Simulation summary

Calculations on a 2D sheet of SnPt₃S₂Se₆ (+1.6% uniaxial strain along the shortest lattice vector) with PBE yield an E_vac − E_CBM of 4.6 eV.
With PET-OMat-S (machine-learned potential), we obtain for Zr₂SbSi₃ [C2/m, No. 12] a K_0 of 108 GPa.
With PBE+D3(BJ), we obtain for BiAsSb₆Se₁₂ [Pm, No. 6] (-1% (001) biaxial strain) a cell length a of 6.891 Å, a b of 3.965 Å, a unit cell dimension c of 19.01 Å, a volumetric mass density of 6.319 g cm⁻³, a mean nearest-neighbour (NN) spacing of 2.782 Å and a shortest Bi–X distance (X in the first shell) of 2.882 Å.
With PBEsol, we obtain for SrMg₂Bi₂ [P3̄m1, No. 164] a volumetric mass density of 5.871 g cm⁻³, a mean nearest-neighbour (NN) spacing of 3.025 Å, a cell length a of 4.791 Å, a unit cell dimension c of 7.886 Å and a Sr-site bond length averaged over the 6 nearest neighbours of 3.399 Å.
Calculations on Cr₂IrB₂ [Pnnm, No. 58] with PBE yield a magnetic moment of 0.0 μB/atom.
With optB88-vdW, we obtain for GeSi₁₃ [R3m, No. 160] (+2% (0001) biaxial strain) a CBM effective mass of 0.28 m_0.
Calculations on PtCu₂Al₃ [Fmm2, No. 42] (under 3 GPa) with optB88-vdW yield a density of electronic states g(E) within roughly 0.2 eV on either side of the Fermi level of 0.344 states/eV per atom.
Calculations on beta-quartz SiO₂ with rigid-ion Morse (force field) yield an energy relative to the P1 phase of -194.4 meV/atom.
With PBEsol, we obtain for SrAl2SnO6 [I-42m] a formation energy from the elements of -2.5 eV per atom.
With PBEsol, we obtain for Pb2ZrTiO6 [Pmm2] (-0.5% biaxial strain in the (001) plane) an E_strained − E_unstrained of 0.369 meV/atom and a mean in-plane stress σ_∥ (positive = tensile) of -0.857 GPa.
Calculations on cubic Ag2O [Pn-3m] (-0.75% uniaxial strain along [110]) with r2SCAN yield a calculated energy gap of 0.3 eV. When unstrained Ag2O (Pn-3m) is measured, the band gap is 1.4 eV.
Calculations on trirutile ZnTa₂O₆ with HSE06@PBE yield a calculated minimum direct energy gap of 4.758 eV. When ZnTa2O6 (Pbcn) is measured, the band gap is 4.36 eV.
With PBE, we obtain for Ba2CaTeO6 [Fm-3m] (at 12 GPa) (remark: doubtful) a directionally averaged hole effective mass (harmonic mean) of 1.467 m_0.
With r2SCAN, we obtain for Hf₂MoN₃ [P3̄m1, No. 164] a density of electronic states g(E) within roughly 0.2 eV on either side of the Fermi level of 0.420 states/eV per atom.
Calculations on NaLaS₂ [R3̄m, No. 166] with PBEsol yield a CBM effective mass of 0.62 m_0.
With bond-order (force field), we obtain for cubic CdSe [F4̄3m, No. 216] (+1.5% axial strain in the [001] direction) (remark: without LO-TO splitting) an ω_max(Γ) of 227 cm^-1. When unstrained CdSe (zincblende, F-43m) is measured, the zone-centre TO phonon is 169 cm⁻¹ (300 K).
With PBE, we obtain for W₂GeSi₃ [Amm2, No. 38] ([100] axis strained by +2%, remaining dimensions unchanged) (remark: doubtful: the k-mesh, or the interpolation on it, may be too coarse) a density of electronic states g(E) within roughly 0.2 eV on either side of the Fermi level of 0.130 states/eV per atom.
Calculations on VNbC₂ [P6̄, No. 174] with PBE yield a volume of 11 Å³/atom.
Calculations on VNbO₄ [I4̄m2, No. 119] (+1% biaxial (100) strain at constant perpendicular cell length) with PBEsol yield a mean nearest-neighbour (NN) spacing of 1.979 Å, a shortest O–X distance (X in the first shell) of 1.973 Å and a longest center-to-vertex distance in the O coordination polyhedron of 2.039 Å.
Calculations on Ga₂AsP [Cm, No. 8] ([001] axis strained by +2%, remaining dimensions unchanged) with HSE06@PBE yield a calculated energy gap of 1.7 eV. Experiment gives unstrained GaP0.5As0.5 (alloy, F-43m) a band gap of 2.05 eV.
Calculations on In₃BP₂As₂ [R3m, No. 160] with PBE yield a formation energy from the elements of 0.0 eV per atom.
With LDA (VWN), we obtain for TaCo₂ [Fd3̄m, No. 227] a magnetic moment of 0.0 μB/atom.
With PBE, we obtain for MgZnSn₂O₆ [R3, No. 146] a directionally averaged hole effective mass (harmonic mean) of 2.210 m_0.
Calculations on KGaF₄ [I4̄m2, No. 119] with PBE+SOC (remark: doubtful: it includes the strain energy of another functional's geometry) yield a formation energy from the elements of -2.7 eV per atom.
With r2SCAN, we obtain for a 2D sheet of HfSnS₄ an IP of 6.9 eV.
Calculations on BaTiO₃ [Pm3̄m, No. 221] (lattice parameters set to PbTiO₃ values) with MACE-MPA-0 (machine-learned potential) yield a polycrystalline P-wave velocity of 7.737 km/s, a v_t (polycrystal) of 4.430 km/s and a Θ_D (elastic) of 630.4 K. Experiment gives unstrained BaTiO3 (P4mm) a longitudinal speed of sound of 5.3 km/s (piezoelectric transducer material) and a transverse speed of sound of 3.03 km/s (293 K, sample density 5.5 g/cm3).
With PBE+D3(BJ), we obtain for trigonal Te [P3121] (-1% biaxial strain in the (0001) plane) (remark: doubtful) a mean nearest-neighbour (NN) spacing of 2.939 Å, a shortest Te–X distance (X in the first shell) of 2.939 Å and a longest center-to-vertex distance in the Te coordination polyhedron of 2.939 Å.
Calculations on HfTi₃N₄ [Cmmm, No. 65] (+1% (001) biaxial strain) with revTPSS yield a density of electronic states g(E) within roughly 0.2 eV on either side of the Fermi level of 0.425 states/eV per atom.
Calculations on WSTe [P6̄m2, No. 187] (P3m1 chemical order, 30% hetero-pairs) with HSE06 (remark: doubtful: it includes the strain energy of another functional's geometry) yield an E − E(P3̄m1 order, 10% unlike pairs) of 11.03 meV/atom.
Calculations on KNbSe₂ [P6₃/mmc, No. 194] with PBE yield a cell length a of 3.625 Å, a unit cell dimension c of 16.35 Å, a volumetric mass density of 5.174 g cm⁻³, a mean nearest-neighbour (NN) spacing of 2.795 Å, a shortest Se–X distance (X in the first shell) of 2.649 Å and a longest center-to-vertex distance in the Se coordination polyhedron of 2.649 Å. Experimentally, it has a = 3.48, c = 17.04 Å (diffraction).
Calculations on CdHgSSe [R3m, No. 160] (under 2 GPa) with Stillinger-Weber (force field) yield a minimum optical phonon frequency ω_min at the Γ point (imaginary modes negative) of 68.47 cm^-1.
With PBEsol, we obtain for CaZrC₄ [P1̄, No. 2] (P1̄ chemical order, 50% hetero-pairs) a volume of 13 Å³/atom.